Computed values

| compound | symmetry | system | method | volume per atom [Å³ per atom] | expt. |
|---|---|---|---|---|---|
| 2H-molybdenum ditelluride | P6<sub>3</sub>/mmc, No. 194 | +2.4% uniaxial strain along [1-100] | r²SCAN+rVV10 | 26.0 | unstrained MoTe2 (P63/mmc): volume 24.96 Å³/atom (diffraction) |